DFT results

| Crystal | Symmetry | System | Functional | Remark | Cell volume per atom [Å^3/atom] | expt. |
|---|---|---|---|---|---|---|
| GeSi2 | Imma, no. 74 | at 3 GPa | PET-OMat-S (machine-learned potential) | - | 21 | - |
| InAl5Sb6 | P31m | - | MACE-MPA-0+D3(BJ) (machine-learned potential) | - | 30 | - |
| CaPbTi2O6 | P4/mmm | at 2 GPa | DFT-PBEsol | - | 12 | - |
| HfAu2 | I4/mmm | - | DFT-PBEsol | - | 18 | - |
| PtAu intermetallic | R-3m, no. 166 | - | DFT-PBE | - | 17 | - |
| AlCu | P63/mmc | - | DFT-PBE | - | 16 | AlCu (C2/m): volume 14.03 Å³/atom (diffraction) |
| CHfN2Ti2 | P3m1, no. 156 | +2.4% biaxial strain in the (0001) plane | PET-OMat-S (machine-learned potential) | - | 11 | - |
| ordered InSe0.5S0.5 | P-6m2, no. 187 | at 1.5 GPa | PBE+D3(BJ) | - | 27 | - |
| LiAg2H6 (lithium silver hydride) | P321, no. 150 | +1.5% biaxial strain in the (10-10) plane | DFT (LDA) | - | 9 | - |
| Ga5AlN6 (gallium aluminum nitride) | Cm, no. 8 | +0.8% biaxial strain in the (010) plane | SevenNet-l3i5 (machine-learned potential) | - | 12 | - |
| K4CdMn3F12 (potassium cadmium manganese fluoride) | Cmmm, no. 65 | - | PBE+U | - | 16 | - |
| La5Mn4AuAl15 | I4mm | - | DFT-PBE | - | 21 | - |
| L10 HgPd | - | +1.5% biaxial strain in the (001) plane | DFT-PBE | - | 18 | unstrained HgPd (P4/mmm): volume 16.91 Å³/atom (diffraction) |
| Pb3ZrTi2O9 (lead zirconium titanium oxide) | Pmm2, no. 25 | -0.75% uniaxial strain along [100] | MACE-MPA-0 (machine-learned potential) | doubtful: it relaxed to a cell whose proportions differ from the given one's by over 8% | 15 | - |
| CuLaOS | P4/nmm, no. 129 | -1.5% uniaxial strain along [110] | WC | - | 16 | unstrained CuLaOS (P4/nmm): volume 17.00 Å³/atom (diffraction) |
| CrTaS2Se2 | P3m1 | +0.75% biaxial strain in the (0001) plane | DFT (LDA) | - | 18 | - |